Simulation summary

Formula & Space group & Case & experimental value & Theory & Remark & Result \\
\hline
TiMoRuCo & Pmmm, No. 47 & - & - & MACE-MPA-0 (machine-learned potential) & - & V/N 14.0 Å³/atom \\
GeHf$_{5}$N$_{8}$ & I$\bar{4}$, No. 82 & - & - & PET-OMat-S (machine-learned potential) & doubtful: the cell is unstable against strain in DFT & elastic stiffness coefficient c$_{44}$ 70.20 GPa; Poisson's ratio ν$_{H}$ in the Hill approximation 0.370 \\
lanthanum diantimonide & Cmce, No. 64 & +1.2% biaxial strain in the (001) plane & - & PBEsol & - & average in-plane stress (tensile positive) 1.180 GPa \\
hcp Cd & P63/mmc & - & - & AM05 & - & min. optical phonon freq. at Γ (imag. as negative) 37.85 1/cm \\
Nb$_{3}$AsP$_{2}$ & Cm, No. 8 & +2% biaxial strain in the (010) plane & - & LAK & doubtful: the average over energy may be far from the value at the Fermi level itself, and can even change the other way & average DOS within approximately ±0.4 eV of the Fermi level 0.251 states/eV per atom \\
rhombohedral lanthanum aluminate & R$\bar{3}$c, No. 167 & - & - & PBE & without LO-TO splitting & maximum zone-center phonon frequency (no LO-TO splitting) 727 1/cm \\
WSeTe & - & 2D sheet, +2% biaxial strain in its plane & - & rev-vdW-DF2 & doubtful & CBM depth below vacuum 4.28 eV \\
In$_{7}$AlP$_{8}$ & P$\bar{4}$2m, No. 111 & - & - & PBE & - & electron band mass 0.06 mₑ \\
AuHgPb$_{8}$ & C222, No. 21 & +3% biaxial strain in the (010) plane & - & MACE-MPA-0 (machine-learned potential) & - & strain energy per atom 2.519 meV atom⁻¹; average in-plane stress (tensile positive) 0.467 GPa \\
Fe9Co3O16 & P-4m2 & - & - & r²SCAN & - & maximum local spin moment 4.050 μ_B \\
MgB$_{2}$HfO$_{6}$ & R$\bar{3}$, No. 148 & - & - & PBEsol & - & bulk modulus B 148 GPa \\
Y$_{2}$CdSe$_{4}$ & P3m1, No. 156 & at 1 GPa & - & revTPSS & - & calculated direct band gap 0.769 eV \\
Mg$_{2}$Nb$_{2}$CrO$_{8}$ & C2/c, No. 15 & - & - & PBE+U & - & V/N 11.8 Å³/atom \\
Cu$_{4}$InBi & P$\bar{6}$m2, No. 187 & at 8 GPa & - & PET-OMat-S (machine-learned potential) & - & V/N 15.7 Å³/atom \\
3C-silicon carbide & - & - & smallest direct gap = 5.8 eV (3C, X5v-X1c critical point transition, assigned with band calculation, reflectivity) & GW (G0W0@PBE) & - & calculated direct band gap 5.594 eV \\
BiCuSeO & P4/nmm, No. 129 & -1.6% uniaxial strain along [100] & unstrained BiCuSeO (tetragonal ZrSiCuAs-type, P4/nmm): band gap = 0.84 eV (powder, UV-Vis-NIR diffuse reflectance) & PBEsol & - & calculated electronic band gap 0.15 eV \\